First-principles data

According to HSEsol, a two-dimensional crystal of hafnium(IV) sulfide has an ionization energy of 7.03 eV.
At the PET-OMat-S (machine-learned potential) level, tetragonal La₂NiAlO₆ (#123) shows an elastic constant C44 of 107.8 GPa, a Poisson's ratio (Hill average) of 0.247, a longitudinal speed of sound in a polycrystal of 6.821 km/s, a transverse speed of sound in a polycrystal of 3.952 km/s and an elastic Debye temperature of 582.5 K.
According to SevenNet-l3i5 (machine-learned potential), InGa2Bi3 (P3m1) (+0.8% biaxial strain in the (0001) plane) has a volume of 35.9 Å³ per atom.
According to B3LYP, AgInBr2 (P-3m1) (+1.5% biaxial strain in the (0001) plane) has a calculated band gap of 2.69 eV.
According to PBE+D3, trigonal CaCd₂P₂ (#164) (at 1.5 GPa) has an electron effective mass of 0.13 electron masses.
Experiment gives AlN (P63mc) at ambient pressure a volume of 10.43 Å³/atom (diffraction). According to DFT-PBEsol, wurtzite AlN (P63mc) (at 2.5 GPa) has a volume of 10.4 Å³ per atom.
According to DFT-r2SCAN, tetragonal Pb₃Ti₂SnO₉ (#99) (+1.5% biaxial strain in the (001) plane, other dimensions held) has a calculated smallest direct gap of 2.416 eV.
According to PET-MAD-S 1.6 (machine-learned potential), TaNbSb2 (Imm2) has a formation energy of -0.08 eV per atom.